DFT results

At the DD-r2SCANH+SOC level, monoclinic C₄H₇I₂NS₂ [Cc] shows a calculated E_gap of 4.00 eV.
According to DFT-HSE06, rhombohedral NaHF₂ [R-3m] has a calculated E_gap of 9.10 eV.
At the DFT-HSE06 level, Ba2YInAg2S2Se4 [C2/m] (-0.75% uniaxial strain along [100]) shows a calculated E_gap of 1.39 eV.
When Mg2GeO4 (spinel, Fd-3m) is measured, the optical gap is 5.1 eV (film, spectroscopic ellipsometry). According to DFT-HSE06, tetragonal Mg₂GeO₄ [I-42d] ((001) in-plane biaxial strain of +3%) has a calculated E_gap of 5.02 eV.
At the RS-DDH level, orthorhombic C₂H₆Cl₅TaTe [Cmc2₁] (at a pressure of 1 GPa) shows a calculated E_gap of 3.53 eV.
At the DFT-HSE06 level, orthorhombic Ba₂Ru₂AsPF₂ [Imma] shows a calculated E_gap of 0.00 eV.
At the DFT-HSE06 level, tetragonal Ta₂Sn [I4/mmm] shows a calculated E_gap of 0.00 eV.
In experiments on unstrained V3Ge (A15, Pm-3n), the band gap is 0 eV (a metal, no gap). At the optB86b-vdW level, A15 V3Ge [Pm-3n] (+3% uniaxial strain along [110]) shows a calculated E_gap of 0.00 eV.
According to vdW-DF2, CaFeNiSi2 [C2] has a calculated E_gap of 0.00 eV.
When unstrained IrSn2 (Fm-3m) is measured, the band gap is 0 eV (a metal, no gap). At the DFT-HSE06 level, IrSn2 [Fm-3m] (+0.75% biaxial strain in the (110) plane) shows a calculated E_gap of 0.00 eV.
According to DFT-r2SCAN, tetragonal Mn₄CoAl₅ [P4/mmm] ((001) in-plane biaxial strain of +0.5%) has a calculated E_gap of 0.00 eV.
According to PBEsol+D3(BJ), trigonal Cd₅MgS₃Se₃ [P3m1] has a calculated E_gap of 0.80 eV.
At the DFT-HSE06 level, tetragonal Mg₄SSe₂Te [I-42m] shows a calculated E_gap of 3.38 eV.
At the HISS level, orthorhombic Ta₃ZnN [Cmcm] (at a pressure of 2 GPa) shows a calculated E_gap of 0.00 eV.
According to HSEsol, triclinic C₁₀H₂₂MnN₄O₁₆P₄ [P-1] (at a pressure of 2.5 GPa) has a calculated E_gap of 4.57 eV.
According to PBEsol+U, orthorhombic YCoAl₂ [Cmcm] has a calculated E_gap of 0.00 eV.
At the HSEsol level, a two-dimensional structure of Mo₂S₂SeTe shows a calculated E_gap of 1.77 eV.
At the r2SCAN+rVV10 level, trigonal ordered SnS₁.₅Se₀.₅ [P3m1] shows a calculated E_gap of 0.99 eV.
According to DFT-PBEsol, magnetite (Fe₃O₄) [Fd-3m] (+2% strain along the [110] axis, no transverse cell relaxation) has a calculated E_gap of 0.00 eV.
According to HSE03, CuFeBr2I2 [P1] (-1% biaxial strain in the (001) plane) has a calculated E_gap of 1.79 eV.
According to SOGGA11-X, CuAsSe [Pbcn] has a calculated E_gap of 2.21 eV.
According to DFT-HSE06, tetragonal Al₅SiS₄ [I4/m] (at a pressure of 8 GPa) has a calculated E_gap of 0.00 eV.
According to DFT (LDA), cubic FeIr₃ [Pm-3m] (keeping the UIr₃ lattice) has a calculated E_gap of 0.00 eV.
At the DFT-HSE06 level, Cd4HgSe2Te3 [R3m] (at 4 GPa) shows a calculated E_gap of 0.89 eV.
Experiment gives unstrained Xe (solid) a band gap of 9.3 eV (direct). At the HISS level, hexagonal Xe [P6₃/mmc] ((0001) in-plane biaxial strain of -2.4%) shows a calculated E_gap of 7.84 eV.
At the DFT-PBEsol level, RbAg3F6 [Cmmm] (on the lattice of KAg3F6) shows a calculated E_gap of 0.00 eV.
Experimentally, TaSe2 (R3m) at ambient pressure has a band gap of 0 eV (a metal, no gap). At the r2SCAN+D3(BJ) level, 3R-TaSe₂ [R3m] (at a pressure of 8 GPa) shows a calculated E_gap of 0.00 eV.
At the mBEEF level, tetragonal BeAu₂SiTe₄ [I-42m] shows a calculated E_gap of 0.00 eV.
At the DFT-HSE06 level, monoclinic K₆Na₆BiAs₃ [Cm] shows a calculated E_gap of 0.50 eV.
According to DFT-HSE06, MnPb2 [I4/mcm] (remark: not the ground state) has a calculated E_gap of 0.00 eV.
At the r2SCAN0 level, CuAgC4N6 [Amm2] (-1% biaxial strain in the (001) plane) shows a calculated E_gap of 4.65 eV.
According to DFT-HSE06, tetragonal Sc₃CuO [P4/mbm] has a calculated E_gap of 0.00 eV.